Simulation summary

Task: estimate the r2SCAN meta-GGA result for In₂Al₂P₃As in R3m, #160 (uniaxially strained by +2% along [0001], zero transverse strain) (remark: without LO-TO splitting).
Answer: highest optical phonon frequency at Γ 429 cm⁻¹

Task: estimate the HSE06+D3 result for C₃BrN in P2₁/m, #11 (remark: without LO-TO splitting).
Answer: highest optical phonon frequency at Γ 2391 cm⁻¹

Task: estimate the HISS+SOC result for Na₂Li₄PSb in Pmm2, #25 (remark: without LO-TO splitting).
Answer: highest optical phonon frequency at Γ 467 cm⁻¹

Task: estimate the GFN1-xTB (tight binding) result for InGaAlBAs₄ in I-4, #82 (remark: without LO-TO splitting).
Answer: highest optical phonon frequency at Γ 541 cm⁻¹

Q: What does PET-OMat-S (machine-learned potential) give for the La-Mg-Ni-Ga compound LaMgNi₂Ga₂ in P-3m1, #164 (at 6 GPa) (remark: without LO-TO splitting)?
A: The highest optical phonon frequency at Γ is 318 cm⁻¹.

Task: estimate the r2SCAN meta-GGA result for cadmium mercury zinc sulfide (CdHgZn₂S₄) in Cm, #8 (at 6 GPa) (remark: without LO-TO splitting).
Answer: highest optical phonon frequency at Γ 353 cm⁻¹

Task: estimate the r2SCAN meta-GGA result for indium oxide (In₂O₃) in C2/m, #12 (lattice parameters set to Y₂O₃ values) (remark: without LO-TO splitting).
Answer: highest optical phonon frequency at Γ 573 cm⁻¹
Experimentally, unstrained In2O3 (cubic bixbyite, Ia-3) has a highest zone-centre phonon of 636.2 cm⁻¹ (single crystal, 10 K, Raman spectroscopy).

Task: estimate the r2SCAN+rVV10 result for AgBO₂ in I-42d, #122 (remark: without LO-TO splitting).
Answer: highest optical phonon frequency at Γ 971 cm⁻¹

Task: estimate the BEEF-vdW result for Sr4Zr3PbO12 in Im-3m (remark: without LO-TO splitting).
Answer: highest optical phonon frequency at Γ 774 cm⁻¹

Q: What does DFT (PBEsol) give for potassium cadmium phosphide (KCdP) in P6₃/mmc, #194 (remark: without LO-TO splitting)?
A: The highest optical phonon frequency at Γ is 280 cm⁻¹.

Task: estimate the DFT (PBEsol) result for ordered In₁.₅Al₀.₅Se₃ in R3, #146 (biaxial ε∥ = -0.75%, (0001) plane) (remark: without LO-TO splitting).
Answer: highest optical phonon frequency at Γ 270 cm⁻¹

Task: estimate the PET-MAD-S 1.6 (machine-learned potential) result for Ag3Al in Cmmm (remark: without LO-TO splitting).
Answer: highest optical phonon frequency at Γ 201 cm⁻¹